When HfSnO4 [Cmmm] is calculated with PBEsol (remark: without LO-TO splitting), the highest optical phonon frequency at Γ is 762 1/cm.
When rutile germanium oxide [P42/mnm] is calculated with PBEsol (remark: without LO-TO splitting), the highest optical phonon frequency at Γ is 817 1/cm. Measurements on it find a highest zone-centre phonon of 870 cm⁻¹ (rutile, single crystal, B2g, Raman).
We ran GFN1-xTB (tight binding) on B3PAs2 [Imm2] (biaxially strained by +0.8% in the (100) plane) (remark: without LO-TO splitting) and found that its highest optical phonon frequency at Γ is 724 1/cm.
When 2H-WSSe [P63mc] (+1.8% shear strain between [0001] and [11-20]) is calculated with PBE+D3(BJ) (remark: without LO-TO splitting), the highest optical phonon frequency at Γ is 417 1/cm. In experiments on WSSe (Janus 2H-type monolayer, P3m1), the highest zone-centre phonon is 423 cm⁻¹ (monolayer, 10 K, Raman).
We ran PET-OMat-S (machine-learned potential) on ordered Hf0.5Zr0.5N [Pmmn] (remark: without LO-TO splitting) and found that its highest optical phonon frequency at Γ is 627 1/cm.
We ran GFN1-xTB (tight binding) on MoWS4 [P-6m2] (remark: doubtful: it relaxed to a cell whose proportions differ from the given one's by over 8%; without LO-TO splitting) and found that its highest optical phonon frequency at Γ is 445 1/cm.
We ran PET-OMat-S (machine-learned potential) on Mn6GaPdN2 [Fm-3m] (remark: without LO-TO splitting) and found that its highest optical phonon frequency at Γ is 549 1/cm.
When Pt2CuAl [P4/mmm] (+1.2% strain applied along the [001] axis) is calculated with EAM (force field) (remark: doubtful: it relaxed to a cell whose proportions differ from the given one's by over 8%; without LO-TO splitting), the highest optical phonon frequency at Γ is 299 1/cm.